With r2SCAN, we obtain for hexagonal V4AlInC2 [P-6m2] (m/n superlattice, m = 1, n = 1) a V/N of 13 A^3/atom.

Calculations on orthorhombic CrFeCoRu [Pmm2] (m/n superlattice, m = 2, n = 2) with MACE-MPA-0 (machine-learned potential) yield a V/N of 12 A^3/atom.

With PET-OMat-S (machine-learned potential), we obtain for orthorhombic YRuPd [Imma] a V/N of 18 A^3/atom.

Calculations on A15 Nb3Rh with HSE06 yield a V/N of 17 A^3/atom. In experiments on it, the volume is 16.73 Å³/atom (diffraction).

With r2SCAN, we obtain for orthorhombic BaAu2AlGa [Pmm2] (m/n superlattice, m = 1, n = 1) a V/N of 23 A^3/atom.

With PET-OMAD-S (machine-learned potential), we obtain for TaRhCu [I4mm] a V/N of 14 A^3/atom.

Calculations on orthorhombic Zr2Ti2Ag [Cmmm] (m/n superlattice, m = 1, n = 1) with HSE06 yield a V/N of 20 A^3/atom.

Calculations on rutile-type ZrO2 with HSE06 yield a V/N of 13 A^3/atom. Experimentally, ZrO2 (P21/c) has a volume of 11.88 Å³/atom (diffraction).

With r2SCAN+rVV10, we obtain for monoclinic Ge4SeSTe2 [Pm] (m/n superlattice, m = 1, n = 1) a V/N of 26 A^3/atom.

Calculations on hexagonal MoWN2 [P-6m2] (m/n superlattice, m = 3, n = 3) with SevenNet-l3i5 (machine-learned potential) yield a V/N of 10 A^3/atom.

With r2SCAN, we obtain for trigonal Ti2SeS [P-3m1] (m/n superlattice, m = 2, n = 2) a V/N of 16 A^3/atom.

With rev-vdW-DF2, we obtain for hexagonal NbS2 [P63mc] a V/N of 19 A^3/atom.

With r2SCANh, we obtain for B1 PbSe a V/N of 29 A^3/atom. As measured, it has a volume of 28.71 Å³/atom (diffraction).

With HSE06, we obtain for orthorhombic Y2Si3Ge3 [Amm2] (m/n superlattice, m = 1, n = 1) a V/N of 20 A^3/atom.

With HSE06, we obtain for orthorhombic Zn4TeSSe2 [P2221] (m/n superlattice, m = 2, n = 2) a V/N of 24 A^3/atom.

Calculations on tetragonal CaCo2SiGe [I4mm] with SevenNet-l3i5 (machine-learned potential) yield a V/N of 16 A^3/atom.

Calculations on tetragonal Ru2Al3 [I4/mmm] with PET-OMat-S (machine-learned potential) yield a V/N of 14 A^3/atom.

With PBEsol, we obtain for tetragonal CuAl2Ru2 [P4/m] (m/n superlattice, m = 1, n = 1) a V/N of 13 A^3/atom.

Calculations on orthorhombic Ta2Zn3Pt3 [Pmc21] (m/n superlattice, m = 2, n = 2) with MACE-MPA-0 (machine-learned potential) yield a V/N of 16 A^3/atom.

Calculations on VMnCr [Cmme] (2 + 2 superlattice) with PET-OMat-S (machine-learned potential) yield a V/N of 12 A^3/atom.

Calculations on tetragonal In2BiAs [P-4m2] with r2SCAN+D3(BJ) yield a V/N of 33 A^3/atom.

With PBEsol, we obtain for Co [Fm-3m] a V/N of 10 A^3/atom. As measured, it has a volume of 11.17 Å³/atom (diffraction).

Calculations on hexagonal InB2 [P6/mmm] with r2SCAN yield a V/N of 12 A^3/atom.

With r2SCAN, we obtain for ScCo2AlGa [Cmme] (2 + 2 superlattice) a V/N of 15 A^3/atom.

Calculations on monoclinic ZrTiPt2Si4 [C2/m] (m/n superlattice, m = 2, n = 2) with SevenNet-0 (machine-learned potential) (remark: doubtful: it relaxed to a cell whose proportions differ from the given one's by over 8%) yield a V/N of 16 A^3/atom.

With PBEsol, we obtain for orthorhombic TiAlRu [Pmmm] (m/n superlattice, m = 1, n = 1) a V/N of 14 A^3/atom.

With LDA, we obtain for hcp Cu a V/N of 11 A^3/atom. In the lab, Cu (Fm-3m) shows a volume of 11.83 Å³/atom (diffraction).

Calculations on orthorhombic SrRh2B2 [Fddd] with r2SCAN yield a V/N of 15 A^3/atom. Experiment gives it a volume of 15.02 Å³/atom (diffraction).

With PET-MAD-S 1.6 (machine-learned potential), we obtain for RhAuIn4 [P4/mmm] a V/N of 22 A^3/atom.

With EAM (force field), we obtain for hexagonal CoPtNi [P-6m2] a V/N of 12 A^3/atom.

Calculations on tetragonal MnCoNi2 [P4/mmm] with SCAN+rVV10 (remark: doubtful: it relaxed to a cell whose proportions differ from the given one's by over 8%) yield a V/N of 11 A^3/atom.

Calculations on Mg2LaSmCu4 [P-6m2] (1 + 1 superlattice) with SevenNet-0 (machine-learned potential) yield a V/N of 20 A^3/atom.